{"compound": "WCrSi₄C₆", "space_group": "P3m1", "method": "AM05", "computed band gap [eV]": 0.00}
{"compound": "ordered Ba₀.₅Ca₀.₅Mn₂Sb₂", "space_group": "Pm", "method": "DFT-r2SCAN", "remark": "doubtful: it relaxed to a cell whose proportions differ from the given one's by over 8%", "formation energy [eV/atom]": -0.53}
{"compound": "Cd₂Mg₄S₅Se", "space_group": "P3m1", "method": "DFT-HSE06", "volume [Å³/atom]": 24.1}
{"compound": "La₄Al₂O", "space_group": "I4/mmm", "system": "at the lattice parameters of La₄In₂O", "method": "r2SCAN+D3(BJ)-ATM", "density of states within about 0.2 eV of the Fermi level [states/eV per atom]": 0.632}
{"compound": "Au₂In₄Sn", "space_group": "I4mm", "system": "[001] axis strained uniaxially by -2.4%", "method": "DFT-r2SCAN", "volume [Å³/atom]": 23.3}
{"compound": "Zr₂PtS₆", "space_group": "P3̄1m", "method": "r2SCAN+D3(BJ)", "median energy of the optical transitions [eV]": 3.659}
{"compound": "HfW₂S₈", "space_group": "P3̄m1", "method": "rev-vdW-DF2", "formation energy [eV/atom]": -0.60}
{"compound": "Sr₃Au₆Zn₃AlGa₂", "space_group": "F222", "system": "under biaxial strain of -0.5% in the (010) plane", "method": "DFT-r2SCAN", "longest distance from Zn to its first shell of neighbours [Å]": 2.613}
{"compound": "BaCu2O2", "space_group": "I41/amd", "system": "+3% biaxial strain in the (110) plane, other dimensions held", "method": "HSEsol", "computed band gap [eV]": 2.80}
{"compound": "TiSSe", "space_group": "I2₁2₁2₁", "method": "GW (G₀W₀@PBE)", "computed smallest direct gap [eV]": 2.633}
{"compound": "SrMg6Al2", "space_group": "P4/mmm", "system": "+0.75% biaxial strain in the (001) plane", "method": "rSCAN", "density of states within about 0.2 eV of the Fermi level [states/eV per atom]": 0.350, "energy relative to the unstrained cell [meV/atom]": 0.521, "mean in-plane stress, positive in tension [GPa]": 0.405}
{"compound": "In₂N", "space_group": "P6₃mc", "method": "DFT-PBEsol", "density of states within about 0.2 eV of the Fermi level [states/eV per atom]": 0.250}
{"compound": "cubic hafnium(IV) nitride", "system": "under biaxial strain of -1.5% in the (110) plane", "measured": "unstrained Hf3N4 (I-43d): band gap 2.05 eV (soft X-ray absorption and emission spectroscopy)", "method": "SCAN", "computed band gap [eV]": 1.24}
{"compound": "RuTi₄Al₅", "space_group": "P4/mmm", "method": "DFT-r2SCAN", "density [g/cm³]": 4.535, "mean distance to the nearest neighbour [Å]": 2.736, "lattice constant a [Å]": 2.896, "lattice constant c [Å]": 18.66, "mean distance from the Ru site to its 12 nearest neighbours [Å]": 2.642}
{"compound": "Mn₃Pt₄Ni", "space_group": "Cmmm", "system": "[100] axis strained uniaxially by +3.6%", "method": "PBEsol+DMFT", "largest lasting moment of a d shell in the paramagnet [μB]": 3.795, "largest instantaneous moment of a d shell [μB]": 3.923}
{"compound": "CsAlTe2", "space_group": "Ama2", "method": "DFT-PBEsol", "volume [Å³/atom]": 44.2}